First-principles data

Ca₂NbSnO₆ (space group Pmm2); PBE; mean atomic volume: 13.8 Å³/atom
MnCo₃ (space group P4/mmm), -1% (001) biaxial strain; revPBE; mean atomic volume: 11.8 Å³/atom
InGaN₂ (space group P3m1), under uniaxial strain of +0.5% in the [0001] direction; HSE06@PBE; calculated minimum direct energy gap: 1.240 eV [experimental value: In0.5Ga0.5N (alloy, wurtzite, P63mc): band gap = 1.75 eV (film, 295 K, optical absorption)]
KAlTe₂ (space group I4/mcm), +1% (001) biaxial strain; PBE0; calculated minimum direct energy gap: 3.152 eV
LiInTaP₃ (space group Ama2); PBEsol; DOS within ~0.4 eV of EF: 0.345 states/eV per atom
GaInAl₂N₄ (space group P2/m); MACE-MPA-0 (machine-learned potential); E_form: -0.46 eV/atom
Hf₃Mo₃C₄Si₂ (space group P-3m1); revPBE (remark: doubtful: it includes the strain energy of another functional's geometry); E_form: -0.50 eV/atom
Ti₇NiSi₈ (space group Cm), -1.5% (001) biaxial strain; PBE; maximum distance from Si to its first-shell neighbors: 3.110 Å; ε⊥ (normal to the (001) plane): 1.976 %
CdTe (cadmium(II) telluride) (space group P6₄22); PBE; mean atomic volume: 32.3 Å³/atom [experimental value: CdTe (F-43m): volume = 34.01 Å³/atom (diffraction)]
Ta₂Nb₃P₅ (space group R-3m); LAK; DOS within ~0.2 eV of EF: 0.621 states/eV per atom
TiV3O8 (space group Pmm2); PBE; net magnetization: 0.25 μ_B/atom
GaAlSb₂ (space group P-4m2), under uniaxial strain of +1% in the [110] direction; PET-OMat-S (machine-learned potential); mean atomic volume: 30.3 Å³/atom
tetragonal titanium(II) hydride, -0.8% (001) biaxial strain; PBEsol; mean atomic volume: 6.9 Å³/atom [experimental value: unstrained TiH2 (I4/mmm): volume = 7.25 Å³/atom (diffraction)]
Li₆CdO₄ (space group P4₂/nmc); LDA+U; average electron effective mass: 0.53 m_e
NaHF₂ (sodium acid fluoride) (space group R-3m), under uniaxial strain of -2.4% in the [0001] direction; r2SCAN; strain energy Es: 1.454 meV/atom; applied uniaxial stress (σ > 0 for tension): -1.901 GPa
Nb2O5 (space group I4/mmm); PBE; ρ_calc: 3.299 g cm⁻³; average nearest-neighbour interatomic distance: 1.917 Å; cell parameter a: 5.267 Å; c: 9.646 Å; average nearest-neighbor distance at the 5-coordinate Nb site: 1.925 Å [experimental value: Nb2O5 (phase not stated): density = 4.47 g/cm³]
ScGaAl₂N₄ (space group P-42m), sheared by +0.75% between the [001] and [100] axes; PBE0; calculated energy gap: 5.07 eV
LiRh₂As (space group Fm-3m), 12 GPa; PBEsol; mean atomic volume: 11.9 Å³/atom
Al₂ZrO₅ (space group Cmcm), sheared by +3.38% between the [100] and [001] axes; PBEsol (remark: doubtful); average electron effective mass: 1.55 m_e
RuCo₂Ni (space group Pmm2); r²SCAN+rVV10; DOS within ~0.2 eV of EF: 0.988 states/eV per atom; Fermi velocity averaged over the Fermi surface: 2.772 10⁵ m/s; spin polarization near EF: -26.95 %; maximum site-projected spin moment: 1.989 μB
SnSi₅N₈ (space group Pm); r2SCAN; ρ_calc: 3.897 g cm⁻³; average nearest-neighbour interatomic distance: 1.748 Å; cell parameter a: 7.715 Å; lattice constant b: 2.985 Å; c: 7.855 Å; lattice angle β of the conventional cell: 119.0 deg
TiV₂W₃N₆ (space group Imm2), under uniaxial strain of +3% in the [001] direction; MACE-MPA-0 (machine-learned potential); mean atomic volume: 9.6 Å³/atom
MoCuAl₁₀ (space group R-3); EAM (force field); mean atomic volume: 16.5 Å³/atom
BiSbS₃, sheet, at the lattice parameters of BiSbSe₃; PBE (remark: doubtful); E_vac − E_CBM: 5.69 eV